formula & space group & system & measured & method & remark & result \\
\hline
WMoTe4 & - & ultrathin sheet & - & PBE & - & lattice parameter a 3.478 Å; unit-cell edge length b 6.331 Å; avg. NN distance r_NN 2.749 Å; thickness between the outermost atoms 4.153 Å \\
MnCrF5 & C2/c & - & - & PBE+U & - & enthalpy of formation -3.01 eV per atom \\
L12 PdCu3 & - & - & - & r2SCAN+SOC & - & density of states within about 0.2 eV of the Fermi energy 0.352 states/eV per atom; average Fermi velocity 6.718 10⁵ m/s \\
Sc7Cl10 & #12 & biaxially strained by -1.5% in the (001) plane & - & r2SCAN & - & density of states within about 0.4 eV of the Fermi energy 0.443 states/eV per atom \\
TiO2 & #154 & biaxially strained by -0.8% in the (0001) plane & unstrained TiO2 (rutile, P42/mnm): highest zone-centre phonon 826 cm⁻¹ (single crystal, B2g mode) & GFN1-xTB (tight binding) & without LO-TO splitting & highest-frequency Γ mode without LO–TO splitting 847 cm-1 \\
Fe2Co5 & I4/mmm & - & - & r2SCAN & - & density of states within about 0.2 eV of the Fermi energy 0.767 states/eV per atom; spin polarisation near the Fermi level -63.83 %; largest local magnetic moment (spin contribution) 2.861 μ_B \\
Nb2CrB2 & #127 & - & - & PBE & - & enthalpy of formation -0.63 eV per atom \\
β′-MoO3 & - & +1% (001) biaxial strain, out-of-plane dimension fixed & - & PBEsol & - & avg. NN distance r_NN 1.770 Å; minimum first-shell coordination distance d_min of O 1.733 Å; maximum distance from O to its first-shell neighbors 1.908 Å \\
Bi2Se & #164 & +1% (0001) biaxial strain, out-of-plane dimension fixed & - & r2SCAN+D3(BJ) & - & avg. NN distance r_NN 3.011 Å; minimum first-shell coordination distance d_min of Bi 2.946 Å; maximum distance from Bi to its first-shell neighbors 3.459 Å \\
La2Y2Lu2O9 & #156 & +2.4% uniaxial deformation along [0001], cell otherwise fixed & - & r2SCAN & - & theoretical direct band gap 4.190 eV \\
ZnSnO3 & #12 & +2% uniaxial deformation along [010], cell otherwise fixed & - & PET-OMat-S (machine-learned potential) & - & strain-induced change in total energy 4.071 meV per atom; applied uniaxial stress (σ > 0 for tension) 5.019 GPa \\
GaIn2BN4 & #8 & P = 6 GPa & - & GW (G0W0 from PBE) & - & theoretical direct band gap 0.976 eV \\
In2GaYN4 & Pm & -1% uniaxial strain along [001] & - & r2SCAN & - & volume 15.0 Å³/atom \\
Li2InGaO4 & #12 & - & - & r2SCAN & - & average Li-site bond length (2 nearest neighbors) 2.076 Å \\
In2Ga2N3F3 & #146 & - & - & PET-MAD-S 1.6 (machine-learned potential) & - & min. optical phonon freq. at Γ (imag. as negative) 65.87 cm-1 \\
Ta2WSi6 & C222 & - & - & MACE-MPA-0 (machine-learned potential) & - & G_Hill 174.7 GPa; modulus of elasticity (Hill average) 432.9 GPa; ν_VRH 0.239; longitudinal sound velocity v_l (polycrystalline) 7.374 km/s; polycrystalline transverse sound velocity 4.317 km/s; Debye temperature derived from elastic moduli 590.5 K \\
VNb2CN2 & P3m1 & - & - & PBEsol & - & volume 10.0 Å³/atom \\
Al2Cu & #123 & - & - & WC & doubtful & average Fermi velocity 10.03 10⁵ m/s \\
Pb3Si5 & #160 & - & - & PBE & - & enthalpy of formation 0.38 eV per atom \\
Zr2GeSiO8 & I-4 & - & - & HSE06@PBE & - & theoretical bandgap 6.21 eV \\
ZrTiSi4 & #38 & +2.4% (001) biaxial strain, out-of-plane dimension fixed & - & PBEsol & - & avg. NN distance r_NN 2.578 Å; minimum first-shell coordination distance d_min of Si 2.435 Å; maximum distance from Si to its first-shell neighbors 3.111 Å \\
FeAu3 & #221 & - & - & EAM (force field) & not the ground state; without LO-TO splitting & highest-frequency Γ mode without LO–TO splitting 181 cm-1 \\
CdS2 & #205 & at the lattice parameters of ZnS2 & - & PBE & - & min. optical phonon freq. at Γ (imag. as negative) 27.10 cm-1 \\
CrPCl & - & ultrathin sheet, uniaxial strain ε_yy = +1%, y in-plane and ⊥ shortest lattice vector & - & HSEsol & - & magnetic moment per atom 0.67 μB/atom \\
WMoSe4 & P-6m2 & +2% biaxial strain in the (0001) plane & - & r2SCAN+D3(BJ) & - & volume 21.2 Å³/atom \\
Y2Sc2InN5 & R3m & -4.5% biaxial strain in the (11-20) plane, other dimensions held & - & PBE & - & hole conductivity effective mass (directional harmonic mean) 0.417 mₑ; strain-induced change in total energy 79.40 meV per atom; mean in-plane stress σ_∥ (positive = tensile) -23.69 GPa \\
CaTlScN2 & R3m & - & - & PBE & - & volume 16.5 Å³/atom \\
SnPtSe4 & - & ultrathin sheet, +2.4% in-plane uniaxial strain perpendicular to the shortest lattice vector, other dimensions fixed & - & LDA & - & electron affinity χ 4.85 eV \\
Sr2Hf2SiCl5 & #71 & biaxially strained by -0.5% in the (010) plane & - & PBEsol & - & volume 23.4 Å³/atom \\
NiWO4 & #13 & under uniaxial strain of -3.6% in the [001] direction & NiWO4 (P2/c): a = 4.6, b = 5.666, c = 4.912 Å (powder X-ray diffraction, on the paper's own axes) & r2SCAN & - & lattice parameter a 4.643 Å; unit-cell edge length b 5.726 Å; c lattice constant 4.742 Å; mass density 8.075 g/cc; avg. NN distance r_NN 1.871 Å; minimum first-shell coordination distance d_min of O 1.810 Å \\
LiH & Fm-3m & -3% biaxial strain in the (111) plane & unstrained LiH (Fm-3m): electronic permittivity 3.6 (table mostly at 300 K) & PBEsol & - & min. optical phonon freq. at Γ (imag. as negative) 686.2 cm-1; mean clamped-ion dielectric constant 4.851 \\
27R-SiC & - & under uniaxial strain of +1% in the [1-100] direction & unstrained SiC (27-layer polytype, R3m): volume 10.34 Å³/atom (diffraction) & MACE-MPA-0 (machine-learned potential) & - & volume 10.6 Å³/atom \\